Calculated properties

According to r²SCAN, CeRh$_{2}$Si$_{2}$ (space group I4/mmm) has a resistivity times mean free path along worst axis of 26.5 ×10⁻¹⁶ Ω m². At the r2SCAN+rVV10 level, ordered Ca$_{3}$BiAs$_{0.5}$P$_{0.5}$ (space group P2$_{1}$/c) shows a calculated least direct gap of 1.30 eV and a calculated band gap with spin-orbit coupling of 1.02 eV. According to r2SCAN+rVV10, ZnMn$_{2}$Te$_{4}$ (space group Fd$\bar{3}$m) has a magnetisation of 0.50 T and a spin polarisation at Fermi level of 99 %. According to r2SCAN+rVV10, trirhenium nonachloride (space group R$\bar{3}$m) has an electron density of states mass of 16 m_e, an effective density of conduction states at 300 K of 1.6e+21 per cm³, a distance to the next conduction band of 0.00 eV, a hole mass of 20 m_e, a hole density of states mass of 15 m_e and an effective density of valence states at 300 K of 1.4e+21 per cm³. At the r²SCAN level, ScZrAgIn (space group F$\bar{4}$3m) shows a reflectance (450 nm) of 42 %, a reflectance (550 nm) of 47 %, a reflectance (633 nm) of 47 % and a reflectance (650 nm) of 48 %. According to r2SCAN+rVV10, La2YBi3 (space group I4/mmm) has a formation energy of -1.2 eV per atom. At the r²SCAN level, CaInGe (space group C2/m) shows an elastic constant (C44) of 30.4 GPa, an elastic constant (C55) of 29.0 GPa, an elastic constant (C66) of 12.3 GPa, an elastic constant (C15) of -4.2 GPa, an elastic constant (C25) of 4.0 GPa and an elastic constant (C35) of -5.2 GPa. According to r²SCAN, Y$_{3}$InAl (space group Cmcm) has an elastic constant (C44) of 53.3 GPa, an elastic constant (C55) of 34.3 GPa and an elastic constant (C66) of 53.4 GPa. At the r²SCAN level, Cu6TiMoSe8 (space group P-42m) shows an absorption of a small sphere in water (400 to 700 nm) of 8.8 μm²/μm³ and an absorption of a small sphere in water (700 to 1350 nm) of 4.1 μm²/μm³. According to r²SCAN, Rh$_{7}$Sb (space group Fm$\bar{3}$m) has a field gradient Vzz (Sb) of 0.00 ×10²¹ V/m². At the r²SCAN level, Fe$_{3}$Ni (space group P4/mmm) shows a mean Bader charge (Fe) of 0.11 e and a mean Bader charge (Ni) of -0.34 e. According to r²SCAN, Ca$_{5}$PdO$_{6}$ (space group C2/m) has a Neel temperature of 6.5 K, a mean field temperature of 13 K, a Curie Weiss temperature of -10 K, a magnon bandwidth of 3.6 meV, a fastest magnon speed of 3.1 km/s and a slowest magnon speed of 0.52 km/s. At the r²SCAN level, La$_{2}$RhIrB$_{2}$N$_{2}$ (space group P$\bar{4}$m2) shows an interband ε2 (0.5 eV) of 6.0, an interband ε2 (0.75 eV) of 5.2, an interband ε2 (1 eV) of 3.8, an interband ε2 (1.25 eV) of 6.0, an interband ε2 (1.5 eV) of 7.7 and an interband ε2 (2 eV) of 13. According to r2SCAN+rVV10, ScSnTe (space group P4/nmm) has a mean interband ε2 from 800 to 2500 nm of 14. According to r²SCAN, Ta$_{5}$Cu$_{4}$Si$_{4}$ (space group I4/m) has a reflectance (450 nm) of 46 %, a reflectance (550 nm) of 50 %, a reflectance (633 nm) of 53 % and a reflectance (650 nm) of 53 %. At the r²SCAN level, YMg$_{2}$ (space group Fd$\bar{3}$m) shows a colour CIELAB (L*) of 75, a colour CIELAB (a*) of -2, a colour CIELAB (b*) of -4 and a colour CIELAB (C*) of 4. At the r²SCAN level, ordered Y$_{2}$PSe$_{0.75}$S$_{0.25}$ (space group R$\bar{3}$m) shows a volume of 23 Å³ per atom. According to r2SCAN+rVV10 shifted to the HSE06 gap, C$_{11}$H$_{8}$N$_{2}$ (space group Fdd2) has an onset of direct absorption at 1 per μm of 3.91 eV, a calculated onset above band gap of 0.05 eV, an onset of direct absorption at 10 per μm of 4.03 eV, a direct absorption at 589 nm of 0.00 per μm and an efficiency of an ideal solar cell 0.5 μm thick by direct absorption of 0.1 %. At the r²SCAN level, K$_{2}$Ru$_{3}$O$_{8}$ (space group C2/m) shows a calculated least direct gap of 0.31 eV. According to r²SCAN, YPd3As2 (space group P-3m1) has a plasma frequency of 5.11 eV, a rms Fermi velocity of 5.95 ×10⁵ m/s, a resistivity times mean free path of 11.8 ×10⁻¹⁶ Ω m², a lowest plasma frequency of 4.60 eV, a highest plasma frequency of 5.35 eV and a resistivity times mean free path along best axis of 10.5 ×10⁻¹⁶ Ω m². According to HSE06, K$_{4}$SI$_{2}$ (space group I4/mmm) has a calculated band gap of 2.5 eV. At the r2SCAN + spin-orbit coupling level, CsYGeI$_{6}$ (space group P312) shows a valence spin splitting of 140 meV and a conduction spin splitting of 30 meV. According to r²SCAN, Hf$_{2}$Pd$_{9}$Pt (space group P4/mmm) has a states at the Fermi level of 0.53 per eV per atom. At the r²SCAN level, Sc$_{6}$Pt$_{5}$In (space group Cmmm) shows a field gradient Vzz (In) of -4.83 ×10²¹ V/m², a field gradient's asymmetry (In) of 0.96, a quadrupole coupling size (In) of 90.1 MHz and a highest NQR line (In) of 13.8 MHz. According to r²SCAN, La$_{2}$PtGa$_{5}$ (space group Cmcm) has a colour CIELAB (L*) of 81, a colour CIELAB (a*) of 1, a colour CIELAB (b*) of 2 and a colour CIELAB (C*) of 3. At the r2SCAN+rVV10 level, C$_{12}$H$_{28}$N$_{6}$NiO$_{6}$ (space group P$\bar{1}$) shows a bulk modulus of 17 GPa. At the r2SCAN+rVV10 level, (NH4)4P2O7 (space group C2/c) shows a formation energy of -1.1 eV per atom. According to r2SCAN+rVV10 shifted to the HSE06 gap, SrAg$_{2}$SnSe$_{3}$S (space group P1) has a calculated onset above band gap of 1.20 eV, an onset of direct absorption at 10 per μm of 2.61 eV, a direct absorption at 589 nm of 1.8 per μm and an efficiency of an ideal solar cell 0.5 μm thick by direct absorption of 8.0 %. At the r²SCAN level, CaNi$_{4}$Sb$_{12}$ (space group Im$\bar{3}$) shows a wavelength (dip in reflectance) of 440 nm and a reflectance (dip in reflectance) of 56 %. According to r²SCAN, silver tetrafluoroaurate (space group I4/mcm) has a mean Bader charge (Ag) of 0.90 e, a mean Bader charge (Au) of 1.51 e and a mean Bader charge (F) of -0.60 e. At the r2SCAN+rVV10 level, Sr$_{2}$Sc$_{2}$Sb$_{2}$S (space group I4/mmm) shows a shear modulus of 27.7 GPa, a Young's modulus of 71.0 GPa, a Poisson ratio of 0.28, a density of 4.54 g/cm³, a hydrostatic bulk modulus of 53.7 GPa and a universal anisotropy index of 1.1. According to r2SCAN+rVV10, rock-salt PbSe (space group Fm-3m) has a shear modulus of 30.5 GPa, a Young's modulus of 77.1 GPa, a Poisson ratio of 0.26, a density of 8.21 g/cm³, a hydrostatic bulk modulus of 54.4 GPa and a universal anisotropy index of 2.2. In the lab, it shows a shear modulus of 26.2 GPa (isotropic average of measured elastic constants), a Young's modulus of 65.2 GPa (300 K, ultrasonic pulse-echo), a Poisson's ratio of 0.29 (300 K, from measured sound speeds, ultrasonic pulse-echo), a density of 8.26 g/cm³ (rock salt) and a bulk modulus of 48.5 GPa.